compound, space group, system, expt., theory, remark, result
AgCr2Te4(311) surface, Fd-3m, -, -, RPBE, -, adsorption energy of COOH by RPBE 0.17 eV; adsorption energy of HCOO by RPBE -1.03 eV; adsorption energy of COOH less that of HCOO by RPBE 1.198 eV
TiTa8(101) surface, I4/mmm, -, -, DFT-PBEsol, -, work function 3.89 eV
KErTe2, R-3m, -, -, G0W0 with the Bethe-Salpeter equation (from r2SCAN), 4f levels left out, energy of the lowest direct exciton by G0W0 and the Bethe-Salpeter equation 3.44 eV; theoretical binding energy of the exciton that the optical gap counts 0.39 eV
AlRu2O6, P321, -, -, DFT-r2SCAN, -, elongation of the equilibrium shape 1; flatness of the equilibrium shape 1.04; mean surface energy of the equilibrium shape 1.51 J/m²; formation energy of a 5 nm particle -1.583 eV per atom; sphericity of the equilibrium shape 0.94; share of the equilibrium shape on {0001} 0.3 %
NiPt3Si4, P2_1/m, -, -, DFT-r2SCAN, -, elongation of the equilibrium shape 1.09; flatness of the equilibrium shape 1.08; share of the equilibrium shape on its main form of face 19 %; mean surface energy of the equilibrium shape 1.397 J/m²; formation energy of a 5 nm particle -0.476 eV per atom; sphericity of the equilibrium shape 0.95
ordered Na2Se0.5S0.5(112) surface, P4/mmm, -, -, r2SCAN+rVV10, -, surface energy 0.49 J/m2
YSi2, Cmcm, (010) surface, -, DFT-r2SCAN, -, surface energy 0.94 J/m2
GdCd2Sn, I4/mmm, -, -, DFT-r2SCAN, -, formation energy -0.18 eV/atom
SrAlSiN3, P2_1, -, -, DFT-r2SCAN, -, bulk modulus 172 GPa
InSnTe, R-3m, (0001) surface, -, r2SCAN+rVV10, -, surface energy 0.12 J/m2
Hf3CN2, Immm, -, -, DFT-r2SCAN, -, magnetic moment 0.00 μB/atom
Zn4O(AsO4)2, P2_1/c, -, volume 11.92 Å³/atom (diffraction), r2SCAN+rVV10, -, volume 11.8 Å³/atom
KCu4Sb2, R-3m, -, -, DFT-PBEsol, -, volume 20.2 Å³/atom
zirconium trisulphide (ZrS3), P2_1/m, -, -, r2SCAN+D4, -, magnetic moment 0.00 μB/atom
Ti63Al, Fmm2, -, -, DFT-r2SCAN, -, volume 17.3 Å³/atom
ScHf3N, Pmn2_1, -, -, DFT-PBEsol, -, formation energy -0.80 eV/atom